DFT results

Compound  Space group  System  Theory  Remark  Result  measured
Nb₂Te₄O₁₃  P1̄, #2  -  HSE  -  calculated min. direct gap 3.95 eV  -
Sn₂Al₂S₅  Pna2₁, #33  -  r²SCAN  -  modulus of rigidity 17 GPa; E 41 GPa  -
(011) SnNi₄As₃ surface  Imm2, #44  NSP calculation  r²SCAN  -  surface energy per unit area 0.9 J m-2  -
Cd₄Te₃Se  Pmm2, #25  -  r²SCAN  -  calculated min. direct gap 0.98 eV  -
InHgAsSe  R3m, #160  temperature: 300, mass of: Hg, mass: 114.8  Boltzmann equation in r²SCAN+rVV10, with Hg's mass set to 114.8  -  average phonon linewidth-to-frequency ratio at 300 K from the r2SCAN Boltzmann transport equation with the mass of one element modified 5.70 %; wave-like tunneling fraction of the lattice thermal conductivity at 300 K from the Boltzmann transport equation in r2SCAN with the mass of one element altered 5.00 %; Γ_4ph/Γ_total of heat-carrying phonons at 300 K (r2SCAN, BTE, mass of one element changed) 41.0 %; mean free path above which phonons carry half of the heat at 300 K (Boltzmann transport equation, r²SCAN, altered mass for one element) 12.9 nm  -
In₂MgSr  Cmcm, #63  -  r²SCAN+rVV10, with independent particles  -  film k at 193 nm 1.67; film RI at 193 nm 0.54; thickness giving an optical density (OD) of 3 at a wavelength of 193 nm 70 nm  -
VCrAlC  P-3m1  -  r²SCAN  -  magnetic moment 0.0 μB/atom  -
monoclinic NbInO₄  -  -  HSE06+D3  -  calculated min. direct gap 5.10 eV; ρ 6.38 g/cm³; energy above the convex hull of competing phases -63 meV per atom  -
(100) Hf₃LiSi₃ surface  C2/m, #12  -  r²SCAN  -  surface energy per unit area 1.8 J m-2  -
BiCu₂Y₅  I4/mcm, #140  -  r²SCAN  -  ρ 6.26 g/cm³; energy above the convex hull of competing phases 2 meV per atom; cohesive energy 4.25 eV per atom; DOS(E_F) 0.95 per eV per atom  -
CrLa₂O₆  C2/c, #15  -  HSE  -  calculated band gap E_g 3.3 eV  band gap 2.39 eV (powder, diffuse reflectance absorption edge)
Pd₃S₂  R32, #155  -  r²SCAN with the coupling to phonons  -  r2SCAN electronic specific heat coefficient γ, including any spin-orbit correction 5.33 mJ/(mol K²)  -
SnMn₃H  Pm3̄m, #221  -  r²SCAN+DMFT at 600 K with a fixed double counting  -  DMFT-calculated κ_el at 600 K 6.22 W/m-K  -
BiO₄I  Pca2₁, #29  -  r²SCAN, static, by perturbation theory  -  maximum static SHG coefficient for parallel polarizations 15.48 pm/V; powder-averaged static SHG coefficient 9.06 pm/V  -
K2Sn(BO3)2  R-3m  -  r²SCAN  -  modulus of rigidity 36 GPa; E 95 GPa  -
Ga₂CuAsS₂  I4̄m2, #119  -  Boltzmann equation in r²SCAN  -  proportion of κ_L due to wave-like phonon tunnelling at 300 K (Boltzmann equation, r2SCAN) 1.10 %; ratio of maximum to minimum directional lattice thermal conductivity at 300 K from the Boltzmann transport equation with the r2SCAN functional 1.54; 300 K lattice thermal conductivity (LTC) in the lowest-κ direction from r2SCAN Boltzmann transport calculations 7.45 W/m-K; mean relative phonon linewidth at 300 K (BTE, r2SCAN) 1.75 %; mean phonon thermal conductivity at 300 K calculated with the r2SCAN functional 10.1 W/m-K  -
Cr₂Sr₃S₆  R3̄c, #167  -  r²SCAN  without scattering by spins  κ_lat along the a axis at 300 K from the phonon Boltzmann equation in r2SCAN 1.82 W/m-K; κ_lat,b (300 K, BTE, r2SCAN) 1.82 W/m-K; c-axis κ_lat at 300 K from first-principles Boltzmann transport (r²SCAN) 2.96 W/m-K; isotopically pure average lattice thermal conductivity at 300 K (r2SCAN, BTE) 2.21 W/m-K; lattice thermal conductivity along the most conductive direction at 300 K (BTE, r2SCAN) 2.96 W/m-K  -
In₂RuLi  Fm3̄m, #225  -  r²SCAN+rVV10, harmonic  -  lowest zone-centre optical mode frequency calculated with r2SCAN (negative if imaginary) 148 cm-1; r2SCAN maximum zone-center phonon frequency without the nonanalytic correction 348 cm-1; r2SCAN minimum phonon frequency ω_min over cell-doubling modes (< 0 if imaginary) 62 cm-1; frequency of the most unstable phonon mode from r2SCAN (negative, or 0 if all modes are stable) 0 cm-1; max. phonon freq. (r2SCAN) 363 cm-1; average phonon frequency ⟨ω⟩ calculated with r2SCAN 179 cm-1  -
Pt6Cu5Sn  Immm  -  r²SCAN+rVV10  -  ρ 15.93 g/cm³; energy above the convex hull of competing phases 1 meV per atom; cohesive energy 5.30 eV per atom; DOS(E_F) 0.37 per eV per atom  -
GeS₂  Fdd2, #43  temperature: 300  GGA-PBEsol  -  largest eigenvalue of the κ_l tensor at 300 K (Peierls–Boltzmann equation, DFT-PBEsol) 0.66 W/m-K; PBEsol-BTE mean phonon thermal conductivity at 300 K neglecting phonon-isotope scattering 0.56 W/m-K; 4ph share of the total scattering rate of heat-carrying phonons in a PBEsol phonon BTE calculation at 300 K 45.0 %; phonon mean free path at 50% cumulative lattice thermal conductivity at 300 K (BTE, PBEsol) 3.7 nm; κ_L along a at 300 K (PBEsol, phonon BTE) 0.66 W/m-K; lattice thermal conductivity along the b axis at 300 K from the Boltzmann transport equation with PBEsol 0.61 W/m-K  -
Tc₂N  P6₃/mmc, #194  -  GGA-PBEsol  -  modulus of rigidity 183 GPa; E 473 GPa  -
Mn₃As₂O₈  I4̄, #82  -  r²SCAN+U  -  ρ 4.57 g/cm³; energy above the convex hull of competing phases -17 meV per atom  -
TaSiAs  P4/nmm, #129  -  r²SCAN  -  λ⟨ω²⟩ 171.3 meV²; logarithmic average phonon frequency ω_log in r2SCAN 18.9 meV  -
ZnTc₂Zr₃  P3̄m1, #164  -  r²SCAN  -  r2SCAN electron-phonon resistivity at 300 K in the lowest-resistivity direction 18.09 μΩ·cm; resistivity anisotropy ρ_max/ρ_min (r2SCAN) 1.01; phonon contribution to the resistivity at 77 K (Ziman formula, r2SCAN meta-GGA) 2.68 μΩ·cm; temperature coefficient of resistivity (TCR) due to electron-phonon scattering at 300 K, calculated with r2SCAN 0.364 % per K; Drude momentum relaxation time at T = 300 K calculated with r²SCAN 16.2 fs; plasma energy ħω_p (r2SCAN) 4.08 eV  -
SrSnAs₂O₈  C2/m, #12  -  HSE  -  magnetic moment 0.0 μB/atom  -
Tb₆Cs₂N₂Te₇  C2/m, #12  -  HSE  4f levels left out  calculated band gap E_g 1.4 eV  -
B2 FeCo  Pm-3m  (210) surface  r²SCAN  -  surface energy per unit area 2.9 J m-2  -
(100) Sn₂Ni₂Mg surface  Pmmn, #59  NSP calculation  r²SCAN  -  surface energy per unit area 1.1 J m-2  -
SiTe₂  P3̄m1, #164  -  LDA  -  formation energy per atom 0.0 eV per atom  -
sulvanite NbCu₃Te₄  P4̄3m, #215  -  r²SCAN  -  cell volume per atom 26 Å³ per atom  -
Zr₃O  Cmmm, #65  -  r²SCAN  -  formation energy per atom -1.5 eV per atom  -
ZnLa₂O₄  Cmce, #64  -  r²SCAN+rVV10  -  cell volume per atom 14 Å³ per atom  -